Simulation summary

## ilmenite-type SnCaO<sub>3</sub>, Au<sub>Sn</sub>, 12.5% Au substitution
DFT (r2SCAN) results
remark: doubtful
calculated maximum bandgap in the neighbourhood of the Fermi energy: 1.069 eV
measured: undoped SnCaO3 (R-3): band gap 4.4 eV (powder, optical absorption)